Calculations on BaSiP2O8 (C2/m) with MACE-MPA-0 (machine-learned potential) yield a bulk modulus of 80 GPa.
Calculations on BeAs2 (C2/c) (at p = 16 GPa) with TM yield a calculated band gap of 0.30 eV.
Calculations on orthorhombic AgCNS (-2% [001] uniaxial strain) with GW (G0W0@r²SCAN) yield a calculated smallest direct gap of 3.905 eV.
With DFT (LDA), we obtain for Bi4Mg2CaSrCs4 (C2) (remark: doubtful: it includes the strain energy of another functional's geometry) an energy relative to the I-42m order of 8.154 meV/atom.
With DFT-PBEsol, we obtain for TiCu2Rb2S4 (P4_2/mcm) a volume of 22.3 Å³ per atom. Measurements on it find a volume of 22.95 Å³/atom (153 K, diffraction).
With PBEsol+DMFT, we obtain for Re3TiS4Te4 (R3m) a largest lasting moment of a d shell in the paramagnet of 0.129 μB, a largest instantaneous moment of a d shell of 1.558 μB and a mass enhancement of the quasiparticles of 1.031.
Calculations on Li6PO5I (F-43m) (+3% biaxial strain in the (001) plane, other dimensions held) with DFT-PBEsol (remark: doubtful) yield a hole mass (harmonic mean over directions) of 3.140 m_e.
With DFT-PBEsol, we obtain for VZr3C2P2 (P-3m1) a lowest optical phonon at the zone centre (negative if imaginary) of 70.02 cm⁻¹.
With HSE06+D3, we obtain for Ga3AlTeSe3 (P3m1) (at 1 GPa) (remark: doubtful) a mean electron mass of 0.43 electron masses.
With HISS, we obtain for body-centered cubic vanadium (+2.25% [111] uniaxial strain) a density of states within about 0.2 eV of the Fermi level of 1.257 states/eV per atom, a mean Fermi velocity of 5.241 10⁵ m/s, an energy relative to the unstrained cell of -4.487 meV/atom and a uniaxial stress, positive in tension of -3.519 GPa.
With HISS+SOC, we obtain for MoPtAl (Cmmm) (remark: doubtful: it relaxed to a cell whose proportions differ from the given one's by over 8%) a volume of 14.9 Å³ per atom.
Calculations on ReSTe (F-43m) (+3% [110] uniaxial strain) with DFT-r2SCAN yield a volume of 22.0 Å³ per atom. When unstrained ReSTe (F-43m) is measured, the volume is 21.11 Å³/atom (296 K, diffraction).
Calculations on Sn3U (P4/mmm) (biaxially strained by +3% in the (110) plane) with DFT-PBEsol yield a volume of 24.6 Å³ per atom. Experimentally, unstrained Sn3U (Pm-3m) has a volume of 24.75 Å³/atom (diffraction).
With DFT-r2SCAN, we obtain for Li2Ti7Nb6O30 (P3) (-4.5% uniaxial strain along [1-100], other dimensions held) (remark: doubtful) a mean electron mass of 2.98 electron masses.
Calculations on SnTi2Se6 (P-31m) with rev-vdW-DF2 yield a volume of 23.2 Å³ per atom.
Calculations on NaAs3O4I2 (Amm2) (at p = 4 GPa) with MACE-MPA-0 (machine-learned potential) yield a volume of 16.8 Å³ per atom.
With r²SCAN0, we obtain for TcMnF6 (Fm-3m) (ferromagnetically ordered) a volume of 16.2 Å³ per atom.
With optPBE-vdW, we obtain for Zn3Au5 (P4/mmm) a volume of 17.0 Å³ per atom.
With optB88-vdW, we obtain for Bi2MgCaRb2 (P-4m2) a bulk modulus of 20 GPa.
With r²SCAN+D3(BJ), we obtain for krypton (Fm-3m) a Poisson's ratio (Hill average) of 0.249.
With WC, we obtain for InPtNb (P-62m) a density of states within about 0.2 eV of the Fermi level of 0.782 states/eV per atom.
Calculations on Y2NiGe6 (Amm2) with SevenNet-l3i5 (machine-learned potential) yield a volume of 19.5 Å³ per atom.
With rev-vdW-DF2, we obtain for TaHf2Te6 (C2/m) a volume of 28.6 Å³ per atom.
With AK13, we obtain for Zn2Pb2SeTe3 (P-4m2) a calculated band gap of 1.04 eV.